DFT results

With BLYP, we obtain for HfZr₂Ti₃N₆ (C2/m) (-0.5% isotropic strain within the (001) plane) a N(E) within ~0.4 eV of EF of 0.436 states/eV per atom.
With WC, we obtain for CdZnSi₂O₆ (R3) (+1.5% isotropic strain within the (0001) plane) a calculated energy gap of 2.89 eV.
With DFT-r2SCAN, we obtain for Mg2NiGaO5 (Ima2) a magnetization M of 0.11 μB/atom.
Calculations on HfSn₃S₈ (R-3m) with DFT-r2SCAN (remark: without LO-TO splitting) yield a highest optical phonon frequency at Γ of 337 1/cm.
Calculations on Cd₃ZnS₄ (Cm) (uniaxial [100] strain of -2.4%) with DFT-r2SCAN yield a calculated direct band gap of 1.763 eV.
With RPBE, we obtain for a sheet of TaMoTe4 a N(E) within ~0.2 eV of EF of 0.702 states/eV per atom.
Calculations on Zr₄WC₅ (R-3m) with DFT-PBEsol yield a N(E) within ~0.2 eV of EF of 0.238 states/eV per atom.
Calculations on Pb₂TiNbO₆ (P4/mmm) with vdW-DF-C09 yield a formation energy per atom of -2.47 eV per atom.
With DFT-PBEsol, we obtain for W₃MoO₁₂ (Pmm2) a calculated energy gap of 0.34 eV.
Calculations on a sheet of BiSbSe3 (-1% uniaxial strain along a shortest lattice vector) with DFT-PBEsol yield an E_vac − E_CBM of 4.96 eV.
With PET-OMAD-S (machine-learned potential), we obtain for Hf₂TiC₃ (P-3m1) a minimum optical phonon frequency ω_min at the Γ point (imaginary modes negative) of 115.7 1/cm.
With DFT-r2SCAN, we obtain for SrGa₂TiO₆ (P4/mmm) a directionally averaged hole effective mass (harmonic mean) of 0.958 m0.
In the lab, PbTiO3 (P4mm) at ambient pressure shows a volume of 12.66 Å³/atom (90 K, diffraction). With optB88-vdW, we obtain for PbTiO₃ (Pm-3m) (P = 20 GPa) a V/N of 11.4 Å3/atom.
Calculations on NbWO₅ (Amm2) (+1.2% isotropic strain within the (001) plane) with DFT-PBEsol yield a unit cell dimension a of 3.872 Å, a b of 3.853 Å, a lattice parameter c of 12.82 Å, a mass density of 6.195 g/cm³, a nearest-neighbor distance averaged over all atoms of 1.924 Å and a minimum first-shell distance around Nb of 1.898 Å.
As measured, unstrained IrO2 (P42/mnm) has a volume of 10.68 Å³/atom (diffraction). Calculations on IrO₂ (P4₂/mnm) (uniaxial [110] strain of -1%) with DFT-r2SCAN yield a V/N of 10.5 Å3/atom.
Calculations on δ-NbN (P = 4.5 GPa) with PET-OMAD-S (machine-learned potential) (remark: without LO-TO splitting) yield a highest optical phonon frequency at Γ of 450 1/cm.
With DFT-PBEsol, we obtain for Co₂Pd (P-3m1) (-2% isotropic strain within the (0001) plane) a V/N of 11.7 Å3/atom.
With DFT-PBEsol, we obtain for FeIr (R-3m) (+3% biaxial strain in the (0001) plane, other dimensions held) a magnetization M of 0.00 μB/atom.
With DFT-PBE, we obtain for WMo₃Te₈ (Imm2) (uniaxial [100] strain of -1%) a calculated direct band gap of 0.898 eV.
Calculations on YScO3 (Pnma) (+1.5% biaxial strain in the (001) plane) with MACE-MPA-0 (machine-learned potential) yield an E(ε) − E(0) of 4.986 meV per atom and an average in-plane stress (tensile positive) of 4.152 GPa.
With DFT-PBE, we obtain for Li₅CdAg₆Sn₄ (Fmm2) (-3% [001] uniaxial strain, lateral dimensions fixed) a N(E) within ~0.4 eV of EF of 0.268 states/eV per atom, an E(ε) − E(0) of 5.018 meV per atom and an axial stress under uniaxial loading (tensile positive) of -2.784 GPa.
Calculations on GeSnO₄ (P6₃mc) with MACE-MPA-0 (machine-learned potential) yield a V/N of 25.5 Å3/atom.
Calculations on MnMoP₂ (P-6m2) (P = 3 GPa) with DFT-PBEsol yield a V/N of 12.9 Å3/atom.
With BLYP, we obtain for NbHg₆ (Fm-3m) a N(E) within ~0.2 eV of EF of 0.868 states/eV per atom.